Calculated properties

BaCaTi2O6 (P4mm) by PBE → cell volume per atom 13.0 Å3/atom
SrSnS2 (P21/c), in the BaSnS2 lattice by PBE → average electron effective mass 0.29 m₀
SiO2 (I-4m2) by non-SCC DFTB (tight binding) → cell volume per atom 19.9 Å3/atom; vs experimental value: SiO2 (P3121): volume = 12.56 Å³/atom (diffraction)
Ag3Hg (Pm-3m) by r2SCAN+rVV10 → calculated band gap 0.00 eV